| Formula | Space group | Case | Method | V/N [Å3/atom] | measured |
|---|---|---|---|---|---|
| ZrFeP | Pnma | - | GGA-PBEsol | 13.6 | - |
| InY<sub>6</sub>Si<sub>2</sub> | #71 | - | r²SCAN | 26.6 | - |
| Pt<sub>2</sub>Ge | #139 | - | r²SCAN | 16.6 | - |
| Hf3Ni4Ge4 | Immm | - | r²SCAN | 14.6 | - |
| MgRb<sub>2</sub>O<sub>2</sub> | #72 | - | r²SCAN | 18.9 | - |
| NbTaB | #63 | - | r²SCAN | 13.7 | - |
| Co<sub>4</sub>FePr | #187 | - | r²SCAN | 14.7 | - |
| Zr<sub>7</sub>Sc | #187 | - | r²SCAN | 23.5 | - |
| Ba<sub>2</sub>MgSi<sub>2</sub>O<sub>7</sub> (barium magnesium disilicate) | #113 | - | r2SCAN+rVV10 | 15.1 | - |
| Co2Ir | P63/mmc | - | r²SCAN | 12.3 | - |
| Hg<sub>7</sub>Ca<sub>2</sub> | #164 | - | r²SCAN | 24.5 | - |
| InCoHf | #63 | - | r²SCAN | 18.3 | - |
| PbBa<sub>2</sub>O<sub>3</sub> | #14 | - | r²SCAN | 21.0 | - |
| Cu<sub>3</sub>RuSc<sub>4</sub> | #229 | - | r²SCAN | 16.7 | - |
| Pt<sub>3</sub>Mg<sub>2</sub>Ca | #191 | - | r²SCAN | 18.8 | - |
| H<sub>5</sub>BNCl | #36 | - | r2SCAN+rVV10 | 9.7 | volume = 10.29 Å³/atom (150 K, diffraction) |
| NiLaSbO | #129 | - | r²SCAN | 19.4 | - |
| Sn<sub>2</sub>Ca<sub>2</sub>As<sub>3</sub>P | #5 | - | r2SCAN+rVV10 | 28.1 | - |
| Sn<sub>6</sub>Fe<sub>6</sub>Tb | #63 | - | r²SCAN | 17.5 | volume = 17.22 Å³/atom (diffraction) |
| Bi<sub>2</sub>Se<sub>3</sub>O<sub>10</sub> | #15 | - | HSE | 15.6 | volume = 14.59 Å³/atom (173 K, diffraction) |
| PdZrF6 | Fm-3m | - | HSE | 18.2 | - |
| Al<sub>3</sub>Ag<sub>8</sub> | #12 | - | r²SCAN | 16.6 | - |
| ZrTe<sub>5</sub> (zirconium pentatelluride) | #63 | no spin | r2SCAN+D4 | 34.4 | - |
| double perovskite Ca₂ScTaO₆ | - | - | GGA-PBEsol | 12.0 | - |